First-principles data

We ran RPBE on a (20-21)-oriented surface of ZrMn₆Ge₆ in P6/mmm and found that its surface energy per unit area is 1.46 J m-2.

When HfTa4Mo5 in R-3m is calculated with r2SCAN meta-GGA, the G is 55 GPa and the tensile modulus is 153 GPa.

When HfMo2O8 in P-31c is calculated with r2SCAN+D4, the formation energy per atom is -2.58 eV atom⁻¹.

We ran r2SCAN+rVV10 on the (110) surface of Sr2GeSe4 in Ama2 and found that its ionization potential is 6.04 eV.

When AgBiF₄ in P4/mmm is calculated with r2SCAN0, the calculated min. direct gap is 5.05 eV, the ρ is 7.23 g/cc and the E_hull (compound itself excluded from the hull) is 16 meV atom⁻¹.

We ran DFT-LDA on a (010)-oriented surface of Ti₃ON in Imm2 and found that its surface energy per unit area is 1.94 J m-2.

When NdSc₃Zr₄O₁₄ in R-3m is calculated with GW (G₀W₀@r2SCAN) (remark: 4f levels left out), the calculated band-gap energy is 4.20 eV.

We ran r2SCAN meta-GGA on ordered Zr₁.₅Ti₀.₅C in R3m and found that its V/N is 16.3 Å³/atom.

When Cd3V2O8 in P21 is calculated with HSE06 hybrid DFT, the calculated min. direct gap is 4.45 eV and the calculated fundamental gap including spin–orbit effects is 4.36 eV.

When the (11-21) surface of AlB2-type LuB2 in P6/mmm is calculated with r2SCAN meta-GGA, the WF is 3.07 eV.

When Zn₁₅Sn₁₆CSb₃₂ in P-4 is calculated with HSEsol, the net magnetization is 0.00 μB/atom.

When YNi₄Zn₈ in I4/mmm is calculated with r2SCAN meta-GGA, the formation energy per atom is -0.31 eV atom⁻¹.

We ran r2SCAN meta-GGA on Ba₄OF₆ in P4₂/nmc and found that its G is 21 GPa and its tensile modulus is 55 GPa.

When Nb₄O₅ in P4₂/nmc is calculated with r2SCAN meta-GGA, the G is 127 GPa and the tensile modulus is 325 GPa.

We ran r2SCANh on PbZn₁₅Ti₁₆O₄₈ in R3 and found that its calculated fundamental gap including spin–orbit effects is 2.86 eV, its ρ is 5.47 g/cc and its E_hull (compound itself excluded from the hull) is 57 meV atom⁻¹.

We ran r2SCAN+rVV10 on CaNb₂O₆ in Fm-3m and found that its formation energy per atom is -3.02 eV atom⁻¹. When CaNb2O6 (Pbcn) is measured, the formation enthalpy is -2664 kJ/mol (powder, 298.15 K).